HSE06 hybrid DFT gives Ti2HfMoC4 (P2/m) (on the lattice of Ti2WMoC4) a calculated band gap of 0.00 eV.
PET-MAD-S 1.6 (machine-learned potential) predicts that gamma-P3N5 (Imm2, no. 44) (uniaxially strained by -3% along [100]) has a volume of 9.2 Å³ per atom. In experiments on unstrained P3N5 (Imm2), the volume is 9.25 Å³/atom (diffraction).
r²SCAN+D3(BJ) predicts that stibnite-type Bi2S3 has a highest zone-centre vibration of the computed cell of 306.6 cm⁻¹.
r²SCANh gives Pb4SSe2Te (R3m, no. 160) (biaxial ε_∥ = +1.5%, (11-20) plane) a calculated smallest direct gap of 1.261 eV, an energy relative to the unstrained cell of 2.537 meV/atom and a mean in-plane stress, positive in tension of 0.869 GPa.
rVV10 gives Pt3TeSe5 (R3, no. 146) a density of states within about 0.4 eV of the Fermi level of 0.318 states/eV per atom, a shear modulus (Hill average) of 29.68 GPa, a Young's modulus (Hill average) of 75.15 GPa, a highest zone-centre vibration of the computed cell of 197.1 cm⁻¹, an energy of mixing from PtSe2 and PtTe2 in the P-3m1 structure of 7.785 meV/atom and a Poisson's ratio (Hill average) of 0.266.
r²SCAN+SOC predicts that HfAg2 (P4/nmm) has a volume of 18.9 Å³ per atom.
HISS gives Rb2CaMgF6 (Fm-3m, no. 225) (4.5 GPa) a lowest optical phonon at the zone centre (negative if imaginary) of 77.11 cm⁻¹.
WC gives Al4NP3 (Amm2, no. 38) a volume of 17.5 Å³ per atom.
evGW@r²SCAN gives GaCl3 (P-1, no. 2) (1.5 GPa) a calculated band gap of 7.52 eV.
CHGNet 0.3.0 (machine-learned potential) gives V2Ni2PtPd (Pmm2) a lowest optical phonon at the zone centre (negative if imaginary) of 39.82 cm⁻¹.
r2SCAN meta-GGA predicts that Nb3N (R-3c, no. 167) has an energy of formation of -0.72 eV per atom.
r2SCAN meta-GGA gives Be4Te3Se (Amm2, no. 38) (remark: without LO-TO splitting) a top optical phonon of 521 cm⁻¹.